Simulation summary

Crystal, Symmetry, System, Method, Remark, Result, measured
lacunar spinel V4AlS8, F-43m, -, LDA, -, lattice constant a 9.421 Å, a = 9.656 Å (X-ray powder diffraction)
Ru2VSi, Fm-3m, -, vdW-DF2, in its own antiferromagnetic order, net spin moment 0.0 μ_B/atom, -
Ta2Rb3AsS11, Cc, -, HSE06+D3, -, calculated lowest direct bandgap 2.86 eV, "optical gap 2.21 eV (powder, electronic absorption spectroscopy)"
TmZn intermetallic, Pm-3m, -, AM05, -, lattice constant a 3.465 Å, "a = 3.516 Å (CsCl type, 298 K)"
zinc molybdenum oxide (Zn2Mo3O8), P63mc, -, optB88-vdW, -, V/N 11 A^3/atom, "volume 11.03 Å³/atom (293 K, diffraction)"
γ-Ni31Si12, -, -, HSE06, -, net spin moment 0.0 μ_B/atom, -
CeOs4P12, Im-3, -, PBEsol, -, C33 364 GPa; C44 121 GPa; C66 121 GPa, -
K3GdF6, P21/c, -, r2SCAN0, -, V/N 19 A^3/atom, -
lanthanum magnesium titanate (La2MgTiO6), P21/c, -, PBE+D3, -, low-frequency dielectric constant 33, "static permittivity 29 (ceramic, microwave frequency)"
jalpaite (CuAg3S2), -, -, SCAN, -, heat of formation -0.1 eV atom⁻¹, -
scheelite-type calcium molybdate, -, based on the r2SCAN crystal structure, "r2SCAN with independent particles and HSE06's gap, at 589 nm", -, refractive index 2.11; double refraction 0.0662, "refractive index 1.974 (powellite, tetragonal, at 589 nm), size of the birefringence 0.011 (powellite, at 589 nm)"
Ti2InC, P63/mmc, -, optB88-vdW, -, C33 246 GPa; C44 84.6 GPa; C66 107 GPa, -
Rb4GeP4Se12, Pca21, -, r2SCAN+D4, -, lattice constant a 14.243 Å; cell parameter along the b axis 7.358 Å; c-axis length 24.406 Å, "a = 14.188, b = 7.357, c = 24.291 Å (293 K, diffraction, on the paper's own axes)"
Pb7O7BBr3, C2/c, -, r2SCAN0, -, calculated lowest direct bandgap 3.90 eV, -
rock-salt SrSe, Fm-3m, -, r2SCAN-L, -, ν_TO(Γ) 136 cm-1, zone-centre TO phonon 141 cm⁻¹
cesium antimony bromide (Cs3Sb2Br9), P-3m1, after r2SCAN+rVV10 structural relaxation, HSE06, -, calculated lowest direct bandgap 2.38 eV, "optical gap 2.66 eV (powder, exciton absorption peak)"
LaPO4, P21/c, -, PBEsol, -, bulk modulus B 114 GPa, "bulk modulus 125 GPa (single crystal, high-pressure single-crystal X-ray diffraction)"
hafnium germanide (Hf3Ge2), P4/mbm, -, MS2, -, heat of formation -0.8 eV atom⁻¹, -
half-Heusler LiCdP, F-43m, -, r2SCAN, -, calculated lowest direct bandgap 1.11 eV, band gap 1.3 eV (half-Heusler)
B1 ytterbium monotelluride, -, -, BEEF-vdW, -, heat of formation -1.5 eV atom⁻¹, -
tetragonal scheelite BVO, -, -, BLYP, "of the electrons alone, at long wavelengths", refractive index 2.60; double refraction 0.216, "BiVO4 (phase not stated): refractive index 2.45 (at 670 nm, mean index)"
Pb2NbO8Se2Cl, P21, -, vdW-DF-cx, -, lattice constant a 8.454 Å; cell parameter along the b axis 5.419 Å; c-axis length 10.700 Å; lattice parameter β 111.33 degrees, -
defect chalcopyrite CdGa2S4, I-4, on the r2SCAN structure, DD-r2SCANH with spin-orbit coupling, -, calculated lowest direct bandgap 3.85 eV, smallest direct gap 3.44 eV (optical absorption)
rocksalt barium monoxide, Fm-3m, -, optB88-vdW, -, shear modulus (isotropic average) 38.0 GPa; isotropic Young's modulus 97.7 GPa; orientation-averaged Poisson's ratio 0.284; C11 134 GPa; C12 46.3 GPa; C13 46.3 GPa, "shear modulus 35.4 GPa, Poisson's ratio 0.297 (rock salt, 298 K, adiabatic, Hill average of single-crystal constants, ultrasonic pulse), C11 126 GPa, C12 48.1 GPa (single crystal, 293 K, ultrasonic)"
matlockite-type bismuth oxide bromide, -, -, BLYP, it relaxed far from the starting structure; the highest of several in any direction, longitudinal optical phonon frequency at the Γ point 475 cm-1, -
yttrium aluminum garnet (Y3Al5O12), -, -, LAK, -, bulk modulus B 186 GPa, "bulk modulus 187 GPa (garnet, single crystal, from measured elastic constants, Brillouin scattering)"
cotunnite-type lead(II) bromide, -, after r2SCAN+rVV10 structural relaxation, "G0W0 and the Bethe-Salpeter equation, for the lowest exciton, which may be dark or indirect", "estimated for the indirect exciton, with the direct one at 4.52 eV", calculated optical band gap 4.38 eV, "optical gap 3.97 eV (8 K, polarized reflectance)"
monoclinic perovskite bismuth manganite, C2/c, -, HSE06+D3, -, net spin moment 0.8 μ_B/atom, saturation moment per atom 0.72 μB (monoclinic perovskite)
SnBa2CsS4Cl, P21/c, after r2SCAN+rVV10 structural relaxation, DD-RSH-CAM with spin-orbit coupling, -, calculated lowest direct bandgap 4.72 eV, -
orthorhombic praseodymium scandate, -, based on the r2SCAN crystal structure, "r2SCAN with independent particles and HSE06's gap, where absorption reaches 1 per μm", 4f levels left out, calculated optical band gap 6.15 eV, band gap 4.74 eV
wurtzite cadmium selenide, -, after r2SCAN+rVV10 structural relaxation, r2SCAN with spin-orbit coupling, by independent particles and with the shift to HSE06's gap, high-frequency dielectric constant 6.06, "electronic permittivity 6.1 (wurtzite, directional average)"
gadolinium cuprate (Gd2CuO4), I4/mmm, based on the r2SCAN crystal structure, PBEsol+U, on the structure from r²SCAN, high-frequency dielectric constant 6.91, "electronic permittivity 5.9 (single crystal, in the basal plane, 300 K, infrared reflectance)"